HfPbGe2O8 (Cmmm) / vdW-DF3-opt2 / calculated E<sub>gap</sub> 0.87 eV
CdZn<sub>2</sub>Se<sub>3</sub> (Imm2) / HLE16 / calculated E<sub>gap</sub> 2.22 eV
VCu<sub>3</sub> (Pm-3m), in the VIr<sub>3</sub> lattice / HISS / calculated E<sub>gap</sub> 0.00 eV
ScLa<sub>2</sub> (C2/c) / optB88-vdW / calculated E<sub>gap</sub> 0.00 eV
NaLaHfO<sub>4</sub> (P4/nmm) / HSE06 / calculated E<sub>gap</sub> 4.92 eV
InGa<sub>2</sub>P<sub>2</sub>As (I-4m2), at 2 gigapascals / GW (G0W0 from r2SCAN) / calculated E<sub>gap</sub> 1.82 eV
SrMg5Te6 (C2/m) / r2SCAN / calculated E<sub>gap</sub> 1.46 eV
ZnTlAlSe<sub>3</sub>Te (P1) / evGW@r2SCAN / calculated E<sub>gap</sub> 1.53 eV
CsCoO<sub>2</sub> (P4/nmm) / HSE06 (remark: not the ground state) / calculated E<sub>gap</sub> 2.69 eV
CoAg<sub>3</sub>C<sub>6</sub>P<sub>6</sub> (P-31m) / PBEsol / calculated E<sub>gap</sub> 1.06 eV
LaAg<sub>2</sub>Al<sub>2</sub> (I4/mmm), uniaxial [110] strain of +3%, laterally clamped / r2SCAN+D3(BJ)+SOC / calculated E<sub>gap</sub> 0.00 eV
Zr<sub>2</sub>Te<sub>3</sub>SeCl<sub>4</sub> (Cm) / HSE06+D3(BJ) / calculated E<sub>gap</sub> 0.95 eV
MgHgO2 (Pmmn) / MS-B86bl / calculated E<sub>gap</sub> 0.00 eV
Rb4Li2BiSb (Amm2), -1.5% uniaxial strain along [001] / HSE12 / calculated E<sub>gap</sub> 1.25 eV
AuCoO<sub>2</sub> (R-3m) / M05 / calculated E<sub>gap</sub> 2.20 eV
TiPtSi (F-43m), at 12 gigapascals / DSH / calculated E<sub>gap</sub> 1.60 eV
CaPbF<sub>4</sub> (P4/mmm) / PBEsol0 / calculated E<sub>gap</sub> 6.40 eV
In<sub>2</sub>Al<sub>4</sub>P<sub>5</sub>As (P3m1), in the In<sub>2</sub>Al<sub>4</sub>P<sub>5</sub>Sb lattice / HSE06 / calculated E<sub>gap</sub> 1.95 eV
MgZn<sub>3</sub>Se<sub>2</sub>Te<sub>2</sub> (P3m1), -3.6% equibiaxial strain in (0001) / PBEsol0 / calculated E<sub>gap</sub> 2.09 eV
LuScAl2O6 (R3) / WC / calculated E<sub>gap</sub> 4.79 eV
YZnPO (R-3m), +6.75% shear strain between [1-100] and [11-20] / HSE06 / calculated E<sub>gap</sub> 1.49 eV
molybdic oxide (P4/ncc) / rev-vdW-DF2 / calculated E<sub>gap</sub> 0.69 eV; vs expt.: MoO3 (Pnma): optical gap 3.05 eV (direct edge, optical spectra)
TiAuZn<sub>4</sub> (P6/mmm) / r2SCAN+SOC / calculated E<sub>gap</sub> 0.00 eV
MoHgInF<sub>6</sub> (P312) / r2SCAN / calculated E<sub>gap</sub> 0.32 eV
Hf<sub>6</sub>CNO (P312) / WC / calculated E<sub>gap</sub> 0.00 eV
HfV<sub>2</sub>Rh<sub>9</sub> (P-3m1), +1.6% biaxial strain in (0001), no Poisson relaxation / vdW-DF / calculated E<sub>gap</sub> 0.00 eV
Dy<sub>2</sub>CuAu (Fm-3m) / PBEsol / calculated E<sub>gap</sub> 0.00 eV
HfNi2P2 (I4/mmm) / PBEsol / calculated E<sub>gap</sub> 0.00 eV
copper thiophosphate (I-42m) / HISS / calculated E<sub>gap</sub> 2.60 eV
MnCo5Pd2 (I4/mmm) / MS-B86bl / calculated E<sub>gap</sub> 0.00 eV
calcium magnesium nitride (P-3m1) / HSE06 / calculated E<sub>gap</sub> 3.28 eV; vs expt.: band gap 3.2 eV (trigonal P-3m1, powder, 300 K, diffuse reflectance)
ZrTiSe<sub>2</sub>Te<sub>2</sub> (P2/m) / HSE12 / calculated E<sub>gap</sub> 0.00 eV